Computed values

ordered GeS0.8Te0.2 (C2/m, No. 12) was studied in PET-OMAD-S (machine-learned potential), where its volume equals 20 Å^3/atom.

Within r2SCAN+SOC, Zr2NiAl8 (P4/mmm, No. 123) is found to have a volume of 16 Å^3/atom.

Within r2SCAN, YLuCo2C2 (Fmmm, No. 69) is found to have a volume of 15 Å^3/atom.

Within PBEsol, Sr2MoO5 (C2, No. 5) (at 6 GPa) is found to have a volume of 15 Å^3/atom.

Within PBEsol, Pb2CdSTe2 (P-3m1, No. 164) is found to have a volume of 29 Å^3/atom.

Rb2LiIrI4Br2 (C2/m, No. 12) was studied in vdW-DF2, where its volume equals 38 Å^3/atom.

Within r2SCAN+SOC, Ni6In2N (Fm-3m) is found to have a volume of 12 Å^3/atom.

TaVPt2Al2 (P-4m2, No. 115) was studied in BEEF-vdW, where its volume equals 18 Å^3/atom.

Within MACE-MPA-0 (machine-learned potential), Pt4AlGa3Ge4 (P-43m, No. 215) is found to have a volume of 18 Å^3/atom.

ZnGaAl (F-43m, No. 216) was studied in SevenNet-0 (machine-learned potential), where its volume equals 18 Å^3/atom.

Within r2SCAN+rVV10, CaMnF6 (R-3, No. 148) (remark: doubtful: it relaxed to a cell whose proportions differ from the given one's by over 8%) is found to have a volume of 13 Å^3/atom.

ordered Sr0.5Ca0.5 (R-3m, No. 166) was studied in SOGGA11, where its volume equals 58 Å^3/atom.

Within r2SCAN, Zr6AlGa2N3 (C2/m, No. 12) is found to have a volume of 16 Å^3/atom.

Within PET-MAD-S 1.6 (machine-learned potential), HfTi2Te3H6 (Cm, No. 8) is found to have a volume of 13 Å^3/atom.

Within optPBE-vdW, Cd4SSe3 (Pmn21) is found to have a volume of 29 Å^3/atom.

BaTl2S2Se2 (Cccm, No. 66) was studied in PBEsol, where its volume equals 30 Å^3/atom.

Within r2SCAN, K2AuCuS2 (C2/m) is found to have a volume of 29 Å^3/atom.

Bi2S2BrI (Pmm2, No. 25) was studied in LDA (remark: doubtful: it relaxed to a cell whose proportions differ from the given one's by over 8%), where its volume equals 31 Å^3/atom.

HfMoN2 (P-6m2) was studied in r2SCAN+SOC, where its volume equals 13 Å^3/atom.

InGa4P4Sb (Cm, No. 8) was studied in r2SCAN, where its volume equals 23 Å^3/atom.

Within PBEsol, Ta5W (Cmmm, No. 65) is found to have a volume of 17 Å^3/atom.

Measurements on unstrained SnCu (P63/mmc) find a volume of 19.33 Å³/atom (diffraction). Within PET-MAD-S 1.6 (machine-learned potential), NiAs-type SnCu (P63/mmc) (+1% biaxial strain in the (0001) plane) is found to have a volume of 19 Å^3/atom.

Within PBEsol, MgZn2S3 (P-4m2, No. 115) is found to have a volume of 20 Å^3/atom.

Sr2AsBr (C2/m, No. 12) was studied in PET-OMat-S+D3(BJ) (machine-learned potential), where its volume equals 32 Å^3/atom.

BAl6P6As (R3m, No. 160) was studied in revPBE0, where its volume equals 20 Å^3/atom.

SrAl2Si2O8 (P-3, No. 147) was studied in rigid-ion Morse (force field), where its volume equals 13 Å^3/atom.

Within HISS, CaMgGe (P63/mmc) is found to have a volume of 24 Å^3/atom.

Ba4PdP (P2/m, No. 10) was studied in r2SCAN+SOC, where its volume equals 49 Å^3/atom.

Within HSE06, CrAu4 (C2/m) (+3% biaxial strain in the (001) plane) is found to have a volume of 18 Å^3/atom.

Within r2SCAN, TiW3 (Fm-3m) is found to have a volume of 16 Å^3/atom.

Experimentally, ZrO2 (P21/c) at ambient pressure has a volume of 11.74 Å³/atom (diffraction). rutile-type ZrO2 (P42/mnm) (at 6 GPa) was studied in SCAN, where its volume equals 12 Å^3/atom.

HfMoCu (P4/nmm, No. 129) was studied in PBEsol, where its volume equals 16 Å^3/atom.